According to HSE06, a neutral Ag vacancy (VAg) in Ag2Rb2Se4Th [C2/m, monoclinic] (periodic cell with 27 atoms) has a calculated max. energy gap near E_F of 1.993 eV and a calculated HOMO-LUMO energy gap ΔE_HL of 0.000 eV.

Experiment gives In0.5Al0.5P (zincblende random alloy, F-43m) a smallest direct gap of 2.6 eV (film, low-temperature optical absorption). According to DD-RSH-CAM, a neutral In vacancy (VIn) (site 3 of 3) in AlInP2 [Pmm2, orthorhombic] (periodic cell with 24 atoms) (remark: doubtful: the moment doesn't fit the electron count, so bands are partly filled on this k-mesh) has a calculated max. energy gap near E_F of 1.294 eV, a calculated HOMO-LUMO energy gap ΔE_HL of 0.000 eV, a net μ_spin per cell of 0.750 μ_B and a highest spin magnetic moment among all atomic sites of 0.085 μ_B.

At the r2SCAN0 level, AgCl6Fr2Sc [I4/mmm, tetragonal] shows a calculated max. energy gap near E_F of 6.053 eV and a calculated HOMO-LUMO energy gap ΔE_HL of 6.053 eV.

According to HSE06+D3(BJ), a Ge substitutional on C (GeC) in CI2Y2 [R-3m, rhombohedral] (substitution level 1/7) has a calculated max. energy gap near E_F of 0.938 eV and a calculated HOMO-LUMO energy gap ΔE_HL of 0.938 eV.

According to LDA, neutral S on the Se site (SSe) in Ge4S2SeTe [R3m, rhombohedral] (periodic cell with 32 atoms) has a calculated max. energy gap near E_F of 0.348 eV and a calculated HOMO-LUMO energy gap ΔE_HL of 0.348 eV.

According to HSE06, a Sn substitutional on P (SnP) (site 1 of 4) in Ga4HgP4Se [Cm, monoclinic] (substitution level 1/12) has a calculated max. energy gap near E_F of 0.989 eV and a calculated HOMO-LUMO energy gap ΔE_HL of 0.000 eV.

At the evGW0@r2SCAN level, an As substitutional on P (AsP) in BaMg2O8P2 [R-3, rhombohedral] (dopant: As, 12.5%) shows a calculated max. energy gap near E_F of 8.593 eV and a calculated HOMO-LUMO energy gap ΔE_HL of 8.593 eV.

According to HSE06, neutral S on the Se site (SSe) (next to 3 Pb and 3 Sn) in Pb2SSe3Sn2 [R-3m, rhombohedral] (periodic cell with 32 atoms) (remark: doubtful: the cells may differ in a second way, such as a distortion that only some of them made, so their differences needn't come from the stated change) has a calculated max. energy gap near E_F of 0.267 eV and a calculated HOMO-LUMO energy gap ΔE_HL of 0.267 eV.

According to r2SCAN+D3(BJ)-ATM, Al4As3Ga2Sb3 [Pm, monoclinic] has a calculated max. energy gap near E_F of 0.827 eV and a calculated HOMO-LUMO energy gap ΔE_HL of 0.827 eV.

Experiment gives undoped AgAlS2 (chalcopyrite, I-42d) a band gap of 3.13 eV. At the HSE06 level, Cu substituting for Ag in AgAlS2 [R-3m] (14.3% Cu) shows a calculated max. energy gap near E_F of 2.675 eV and a calculated HOMO-LUMO energy gap ΔE_HL of 2.675 eV.

At the DD-r2SCANH level, ScIn2Al3N6 [Cm] shows a calculated max. energy gap near E_F of 3.322 eV and a calculated HOMO-LUMO energy gap ΔE_HL of 3.322 eV.

At the GAM level, delafossite CuLaO2 shows a calculated max. energy gap near E_F of 2.665 eV and a calculated HOMO-LUMO energy gap ΔE_HL of 2.665 eV.